At the DFT (PBE) level, the (001) surface of rock-salt RbCl (Fm-3m) (13.4 Å film) shows a computed band-gap energy of 4.7 eV. In the lab, bulk RbCl (NaCl type, Fm-3m) shows a band gap of 8.2 eV. At the DFT (r2SCAN) level, the (11-20) PbMgSeTe surface (R3m) (t_film = 6.4 Å) shows an ionization potential (IP) of 4.8 eV. According to DFT (r2SCAN), Hf3ZrNb4N8 (P-6m2) has an atomic volume of 11 Å^3/atom. According to DFT (PBEsol), Cd-site Ag in CdAl2SO3 (R-3m) (substitution level 1/4) has a substitution energy of 2.0 eV. According to PBE+D3(BJ)+SOC, ordered AlTe0.25Se0.375S0.375 (P3m1) has an atomic volume of 25 Å^3/atom. According to r2SCAN+D3(BJ), Hf2ZrS2Se2Te2 (C2) has a mass per unit volume of 6.320 g/cc, an average distance from each atom to its closest neighbor of 2.641 Å, a lattice constant a of 6.563 Å, a unit cell dimension b of 11.38 Å, a c of 6.523 Å and a β (conventional cell) of 93.79 °. At the DFT (PBEsol) level, a neutral Mn-on-Si antisite defect in Mn2Co4GaSi (R-3m) (supercell size: 32 atoms) shows a mean outward relaxation of the nearest neighbours around the defect of 0.019 Å and a maximum change in position of a host atom of 0.026 Å. At the PET-OMat-S (machine-learned potential) level, KFe2As2 (I4/mmm) shows an atomic volume of 20 Å^3/atom. At the PBEsol0 level, ordered InP0.5As0.5 (R3m) shows a computed widest DOS gap near the Fermi level E_F of 1.171 eV and a computed HOMO-LUMO gap of 1.171 eV. According to DFT (PBE), monoclinic HfO2 (P21/c) has a lattice constant a of 5.161 Å, a unit cell dimension b of 5.212 Å, a c of 5.352 Å, a mass per unit volume of 9.850 g/cc, an average distance from each atom to its closest neighbor of 2.087 Å and a β (conventional cell) of 99.66 °. When HfO2 (P21/c) is measured, a = 5.116, b = 5.172, c = 5.295 Å (on the paper's own axes) and the density is 10.108 g/cm³ (monoclinic, baddeleyite type, 298 K, X-ray density). At the DFT (PBEsol) level, the (111) GdPd3 surface (Pm-3m) (t_film = 9.4 Å) shows a computed band-gap energy of 0.0 eV. According to DFT (PBEsol), a (11-20) film of CaAlSi (around 10 Å in thickness, indices relative to the ordered structure's axes, outermost Ca exchanged for Cd) has an electron work function of 4.7 eV.